DFT results

MgLa2 (space group C2/c) / PBEsol / lattice parameter a 10.46 angstrom / b lattice parameter 6.219 angstrom / unit-cell parameter c 6.578 angstrom / mass density 5.484 g/cm3 / avg. NN distance r_NN 3.447 angstrom / β angle of the conventional unit cell 121.2 degrees
ScGaAl2N4 (space group P3m1), -1.5% uniaxial strain along [0001] / r2SCAN / lattice parameter a 3.230 angstrom / unit-cell parameter c 10.24 angstrom / mass density 4.032 g/cm3 / avg. NN distance r_NN 1.922 angstrom / d_min(Sc–first shell) 2.006 angstrom / largest Sc–ligand distance in the first coordination shell 2.144 angstrom
Sr2HfO4 (space group Pbam) / HSE06 / lattice parameter a 6.034 angstrom / b lattice parameter 10.27 angstrom / unit-cell parameter c 3.351 angstrom / mass density 6.680 g/cm3 / avg. NN distance r_NN 2.208 angstrom / d_min(O–first shell) 2.058 angstrom
Sr2GeS4 (space group P21/m) / r2SCAN / lattice parameter a 6.737 angstrom / b lattice parameter 6.725 angstrom / unit-cell parameter c 8.246 angstrom / mass density 3.517 g/cm3 / avg. NN distance r_NN 2.433 angstrom / β angle of the conventional unit cell 108.1 degrees [experimental value: density 3.51 g/cm³ (monoclinic)]
GaAlN2 (space group Cm), +2.25% uniaxial strain along [100] / r2SCAN / lattice parameter a 11.80 angstrom / b lattice parameter 3.133 angstrom / unit-cell parameter c 5.451 angstrom / mass density 4.700 g/cm3 / avg. NN distance r_NN 1.907 angstrom / d_min(N–first shell) 1.892 angstrom
Ti2RuRh (space group Fm-3m) / r2SCAN / lattice parameter a 6.157 angstrom / mass density 8.530 g/cm3 / avg. NN distance r_NN 2.666 angstrom
MnAgZnIn (space group P4mm) / r2SCAN / lattice parameter a 3.099 angstrom / unit-cell parameter c 7.051 angstrom / mass density 8.414 g/cm3 / avg. NN distance r_NN 2.726 angstrom / d_min(Ag–first shell) 2.726 angstrom / largest Ag–ligand distance in the first coordination shell 3.104 angstrom
Sr2MgCrO6 (space group I4/m) / PBEsol / lattice parameter a 5.423 angstrom / unit-cell parameter c 7.728 angstrom / mass density 5.079 g/cm3 / avg. NN distance r_NN 2.000 angstrom
Hf2C (space group Fd-3m) / r2SCAN / lattice parameter a 9.230 angstrom / mass density 12.47 g/cm3 / avg. NN distance r_NN 2.257 angstrom
ordered Al0.5In0.5Se (space group Cm) / r2SCAN / lattice parameter a 6.482 angstrom / b lattice parameter 3.743 angstrom / unit-cell parameter c 7.996 angstrom / mass density 5.330 g/cm3 / avg. NN distance r_NN 2.740 angstrom / β angle of the conventional unit cell 105.7 degrees
CaMn2As2 (space group P-3m1) / r2SCAN (remark: not the ground state) / lattice parameter a 4.285 angstrom / unit-cell parameter c 7.069 angstrom / mass density 4.428 g/cm3 / avg. NN distance r_NN 2.693 angstrom / d_min(Mn–first shell) 2.602 angstrom / largest Mn–ligand distance in the first coordination shell 2.673 angstrom [experimental value: a = 4.239, c = 7.027 Å (X-ray diffraction)]
Mg2BiN (space group R-3m) / r2SCAN / lattice parameter a 3.308 angstrom / unit-cell parameter c 22.27 angstrom / mass density 6.412 g/cm3 / avg. NN distance r_NN 2.445 angstrom
alpha-VIr (space group Cmmm) / PBEsol / lattice parameter a 5.765 angstrom / b lattice parameter 6.672 angstrom / unit-cell parameter c 2.780 angstrom / mass density 15.11 g/cm3 / avg. NN distance r_NN 2.490 angstrom [experimental value: a = 5.791, b = 6.756, c = 2.796 Å (diffraction, on the paper's own axes)]
MgCd2O3 (space group P-3m1), +0.75% biaxial strain in the (0001) plane / r2SCAN / lattice parameter a 3.226 angstrom / unit-cell parameter c 7.979 angstrom / mass density 6.861 g/cm3 / avg. NN distance r_NN 2.257 angstrom / d_min(Mg–first shell) 2.176 angstrom / largest Mg–ligand distance in the first coordination shell 2.176 angstrom
NiPt5Cu4Ga2 (space group C2/m) / r2SCAN / lattice parameter a 7.883 angstrom / b lattice parameter 6.998 angstrom / unit-cell parameter c 6.152 angstrom / mass density 14.74 g/cm3 / avg. NN distance r_NN 2.597 angstrom / β angle of the conventional unit cell 108.6 degrees
Y3As2Bi (space group P-3m1), +0.8% biaxial strain in the (0001) plane / r2SCAN / lattice parameter a 4.241 angstrom / unit-cell parameter c 10.42 angstrom / mass density 6.398 g/cm3 / avg. NN distance r_NN 2.967 angstrom / d_min(Bi–first shell) 3.129 angstrom / largest Bi–ligand distance in the first coordination shell 3.129 angstrom